| Crystal | Space group | System | Method | Remark | Result | experiment |
|---|---|---|---|---|---|---|
| TiTaNiAl9 | Fmm2 | lattice parameters set to TiTaNbAl9 values | revTPSS | - | density of states within about 0.4 eV of the Fermi energy 0.499 states/eV per atom | - |
| NbO2 (niobium dioxide) | C2/m | (100) in-plane biaxial strain of +1.2% | DFT (r2SCAN) | - | E_strain 2.629 meV/atom; average in-plane normal stress (+ tensile, − compressive) 2.838 GPa | - |
| ordered In0.5Ga0.5P0.5Sb0.5 | P3m1 | +2% biaxial strain parallel to (0001), zero out-of-plane strain | DFT (PBE) | - | average nearest-neighbor distance 2.626 Å; distance from antimony to the closest atom in its first coordination shell 2.720 Å; largest Sb–ligand distance in the first coordination shell 2.792 Å | - |
| rock salt lanthanum arsenide | Fm-3m | uniaxial strain ε = +1% along [111] | revPBE+D3(BJ) | - | cell volume per atom 29 A^3/atom | unstrained LaAs (Fm-3m): volume = 28.72 Å³/atom (diffraction) |
| 2H delafossite silver cobalt oxide | - | +2.25% biaxial strain parallel to (0001), zero out-of-plane strain | DFT (PBEsol) | - | E_strain 13.32 meV/atom; average in-plane normal stress (+ tensile, − compressive) 8.418 GPa | - |
| MgZnO2 | Cm | +0.5% biaxial strain in the (010) plane | DFT (PBEsol) | - | electron band mass 0.26 m_0 | - |
| Ni16Cd6Ge7 | Fm-3m | - | DFT (PBE) | - | cell parameter a 11.62 Å | - |
| W4SSe7 | P3m1 | +1.2% uniaxial strain along [1-100] | PET-MAD-S 1.6+D3(BJ) (machine-learned potential) | - | E_strain 1.763 meV/atom; applied uniaxial stress (σ > 0 for tension) 2.246 GPa | - |
| CaBPF10 | P-62m | - | PBE0@PBE | - | computed minimum direct band gap 10.57 eV | - |
| BaPbTi2O6 | Imm2 | - | DFT (PBE) | - | cell parameter a 5.752 Å; cell length b 7.868 Å; cell length c 5.866 Å; density 6.709 g/cm³; average nearest-neighbor distance 2.017 Å; distance from titanium to the closest atom in its first coordination shell 1.836 Å | - |
| HfSiC2 | P3m1 | - | DFT (PBEsol) | - | computed minimum direct band gap 0.763 eV | - |
| Ga2O3 | R-3 | on the lattice of Al2O3 | DFT (PBE) | - | average nearest-neighbor distance 1.857 Å; mean Ga-site bond distance (CN = 6) 1.962 Å | - |
| TaMoSe4 | Pmmn | (010) in-plane biaxial strain of -1.5% | PBE+D3(BJ) | - | E_strain 6.013 meV/atom; average in-plane normal stress (+ tensile, − compressive) -3.176 GPa | - |
| LaAlO3 | R3 | - | HSEsol | - | computed energy gap 5.5 eV | LaAlO3 (amorphous): band gap = 5.6 eV |
| wurtzite beryllium selenide | - | (0001) in-plane biaxial strain of -1.5% | GW (G₀W₀@PBE) | - | computed energy gap 4.2 eV | unstrained BeSe (F-43m): band gap = 4.0 eV |
| Pd (palladium) | Fd-3m | - | DFT (PBEsol) | - | cell volume per atom 15 A^3/atom | Pd (Fm-3m): volume = 14.71 Å³/atom (diffraction) |
| W2MoGeSi5 | Cm | (001) in-plane biaxial strain of -0.75% | DFT (PBE) | - | E_strain 2.568 meV/atom; average in-plane normal stress (+ tensile, − compressive) -3.843 GPa | - |
| W2Mo2S3Se5 | Cm | +2% biaxial strain in the (100) plane, other dimensions held | r2SCAN+D3(BJ) | - | electron band mass 0.54 m_0 | - |
| ordered W0.25Mo0.75S1.75Se0.25 | P3m1 | uniaxial strain ε = -1.5% along [1-100] | GFN1-xTB (tight binding) | doubtful: it relaxed to a cell whose proportions differ from the given one's by over 8% | cell volume per atom 18 A^3/atom | - |
| ordered SnS1.4Se0.6 | P3m1 | P3m1 atomic arrangement with 10% mixed pairs | r2SCAN+D3(BJ) | - | computed minimum direct band gap 1.351 eV | - |
| Hf4S5TeSe2 | Cm | - | DFT (r2SCAN) | - | heat of formation -1.6 eV per atom | - |
| SnGe2Sb2Se6 | R3m | - | rSCAN | - | density of states within about 0.4 eV of the Fermi energy 0.167 states/eV per atom | - |
| TaMoN2 | P-6m2 | - | DFT (PBEsol) | - | cell volume per atom 10 A^3/atom | - |
| 4H-silicon carbide | P63mc | +1% biaxial strain parallel to (10-10), zero out-of-plane strain | DFT (PBEsol) | - | static dielectric constant 11 | unstrained SiC (4H, P63mc): static permittivity = 9.7 (300 K) |
| LuVHg | Fmm2 | (010) in-plane biaxial strain of -2% | DFT (PBE) | - | magnetic moment per atom 0.0 μB per atom | - |
| ordered Ta0.25Nb0.75P | Pm | uniaxial strain ε = -0.5% along [001] | DFT (r2SCAN) | - | computed energy gap 0.0 eV | - |
| Ga4Al2P5Sb | Cm | (010) in-plane biaxial strain of -0.8% | DFT (PBEsol) | - | cell volume per atom 21 A^3/atom | - |
| ordered AlTe0.5Se0.5 | - | 2D sheet | DFT (r2SCAN) | - | hole effective mass (harmonic mean over directions) 0.253 m_0; in-plane ⟨Y_2D⟩ 68.15 N/m | - |
| ordered Ga0.5Al0.5N | P3m1 | (0001) in-plane biaxial strain of -2% | HSE06@PBE | - | computed minimum direct band gap 3.944 eV | - |
| VO2 (vanadium dioxide) | Pmc21 | - | DFT (r2SCAN) | not the ground state; doubtful: the cell's symmetry or starting geometry may have kept it from a lower structure | magnetic moment per atom 0.0 μB per atom | - |
| In6N2As3Sb | P3m1 | - | DFT-LDA | - | cell volume per atom 24 A^3/atom | - |
| ordered W0.75Mo0.25O3 | Pmm2 | (001) in-plane biaxial strain of +1.5% | DFT (PBE) | - | cell volume per atom 15 A^3/atom | - |